Benchmark for beta-BaZn2P2

Lattice constant a: calculated: PBEsol 3.97 Å; r2SCAN 4.002 Å | expt.: 4.019 Å (diffraction)
Volume: calculated: LDA 19.83 Å³/atom; PBEsol 20.41 Å³/atom; r2SCAN+rVV10 20.94 Å³/atom; HSE06 21.47 Å³/atom; MS1 21.4 Å³/atom; PBE 21.52 Å³/atom; BLYP 23.02 Å³/atom; LAK 22.13 Å³/atom; MACE-MPA-0 (machine-learned potential) 22.21 Å³/atom; PW91 21.22 Å³/atom; PET-OMAD-S (machine-learned potential) 20.51 Å³/atom; PET-MAD-S 1.6 (machine-learned potential) 21.25 Å³/atom; HSEsol 20.72 Å³/atom; r2SCAN 21.27 Å³/atom | expt.: 21.37 Å³/atom (diffraction)
Lattice constant c: calculated: PBEsol 13.02 Å; r2SCAN 13.28 Å | expt.: 13.228 Å (diffraction)